Calculated properties

| Crystal | Symmetry | Case | experiment | Method | Atomic volume [Å3/atom] |
|---|---|---|---|---|---|
| NiV2Te4 | C2/m | - | - | HSE06 hybrid DFT | 20.7 |
| Si3Sn | Pm-3m | - | - | GGA-PBEsol | 17.8 |
| LaYPdZn | Amm2 | - | - | GGA-PBEsol | 23.8 |
| Sr3Ca3Pt3AgAu2 | C2 | - | - | r²SCAN+D3(BJ) | 25.4 |
| ZnN2F2 | C2/m | pressure: 2 GPa | - | r²SCAN+D3(BJ) | 12.8 |
| MgZn3O4 | P-43m | pressure: 2 GPa | - | PET-MAD-S 1.6+D3(BJ) (machine-learned potential) | 11.5 |
| MnPtNi2 | C2/m | - | - | GGA-PBEsol | 12.1 |
| Ti8MgCd3 | C2/m | - | - | HSE06 hybrid DFT | 18.3 |
| MoPt2 | I4/mmm | - | MoPt2 (Immm): volume = 15.06 Å³/atom (diffraction) | optB86b-vdW | 15.5 |
| Ag4Cu | I4/mmm | - | - | HSE06 hybrid DFT | 16.6 |
| SrAgPO4 | Cmcm | - | - | GGA-PBEsol | 13.9 |
| HfPt4Se9Te | P3m1 | - | - | rVV10 | 23.2 |
| Lu2OSeF2 | R-3m | +1% isotropic strain within the (11-20) plane | - | GGA-PBEsol | 14.7 |
| InAl2NP2 | P3m1 | pressure: 8 GPa | - | r2SCAN meta-GGA | 17.4 |
| Nb2NiAl8 | P4/mmm | - | - | GGA-PBEsol | 15.4 |
| Rb3NbSe4 | I-43m | - | - | r2SCAN meta-GGA | 36.3 |
| AlIn3N2PAs | P1 | - | - | GGA-PBEsol | 18.8 |
| Cr2Ta2C3 | C2/m | +2% isotropic strain within the (010) plane | - | r²SCAN+rVV10 | 11.1 |
| Pd5Sn | R32 | - | - | SCAN+rVV10 | 15.4 |
| TaNbWMo | P4mm | - | - | WC | 16.5 |
| TiNbNi2Zn2 | P-3m1 | -1% uniaxial strain along [1-100] | - | PET-OMat-S (machine-learned potential) | 13.7 |
| Zr3AgAu5Al3 | Imm2 | - | - | optB88-vdW | 18.4 |
| Cd2ZnO3 | Cc | pressure: 2.5 GPa | - | BEEF-vdW | 15.2 |
| CsLi2Cl3 | P-4m2 | - | - | r2SCAN meta-GGA | 25.3 |